* Pb4SSe2Te (space group C2/m), +2% uniaxial strain along [010], other dimensions held: DFT-PBEsol (remark: doubtful: the gap is so narrow that the bands may be inverted) directionally averaged hole effective mass (harmonic mean) 0.118 m_e
* alpha-chromia: DFT-PBEsol maximum atom-resolved spin moment 2.522 μB [expt.: ordered moment = 2.76 μB (corundum, for Cr, extrapolated to 0 K)]
* SnGe3Si2N8 (space group Pm, no. 6), +1.5% biaxial strain in the (001) plane, other dimensions held: PBE+D3(BJ) electron effective mass m* 0.29 m_e
* NiAl2 (space group P-3m1, no. 164), +0.5% biaxial strain in the (0001) plane: MS2 density of states within about 0.2 eV of the Fermi energy 0.404 states/eV per atom, E(ε) − E(0) 0.567 meV atom⁻¹, average in-plane stress (tensile positive) 1.223 GPa
* KNaHI (space group P4mm, no. 99): DFT-PBE (remark: doubtful) directionally averaged hole effective mass (harmonic mean) 2.232 m_e
* MoSSe (space group P-3m1, no. 164), at 2 GPa: DFT (LDA) volume 17.1 A^3/atom
* Li2FeTe2 (space group P-4m2, no. 115), +1% biaxial strain in the (001) plane, other dimensions held: DFT (LDA) (remark: not the ground state) net magnetic moment μ 0.80 μB per atom
* ordered CsI0.5Br0.5 (space group Fm-3m, no. 225), +1.6% biaxial strain in the (001) plane: LAK frequency of the lowest Γ-point optical mode (negative values denote imaginary frequencies) 54.09 cm^-1
* CsPbI2Br perovskite (space group P4/mmm, no. 123): r2SCAN+D3(BJ) volume 47.1 A^3/atom [expt.: CsPbI2Br (P21/m): volume = 48.16 Å³/atom (295 K, diffraction)]
* Ru3Ga4 (space group C2/m, no. 12), -0.5% biaxial strain in the (100) plane: revPBE theoretical E_gap 0.00 eV
* NiZnSn2 (space group P-3m1, no. 164), -1% biaxial strain in the (0001) plane: DFT (r2SCAN) volume 18.8 A^3/atom
* CdSnSb2 (space group R3m, no. 160), -4.5% biaxial strain in the (0001) plane, other dimensions held: SevenNet-l3i5 (machine-learned potential) E(ε) − E(0) 40.03 meV atom⁻¹, average in-plane stress (tensile positive) -4.333 GPa